In3Na5O4 [Cm] by PBEsol -> volume 20.7 Å³/atom
Rb2MnF4 [I4/mmm] by mBJ -> calculated band gap 4.92 eV
sodium carbonate [P6₃/mmc, no. 194], under biaxial strain of +3% in the (0001) plane by PBE -> strain normal to the (0001) plane -2.919 %
Mn2OSe [P-4m2], -2% biaxial strain in the (001) plane by PBEsol -> strain normal to the (001) plane 2.923 %
intermetallic Mn₂AuPd [Pmmm, no. 47] by PBEsol -> density of states within about 0.4 eV of the Fermi level 0.448 states/eV per atom, largest spin moment on one atom 4.104 μB
BrClCs₂ [P4mm, no. 99] by LDA -> formation energy -2.40 eV/atom
delafossite CuInO2 [R-3m] by PW91 -> volume 14.2 Å³/atom [observed: volume = 13.60 Å³/atom (diffraction)]
titanium palladium nickel silicide (Ti₂PdNiSi₂) [P2₁/m, no. 11] by PBE -> bulk modulus 169 GPa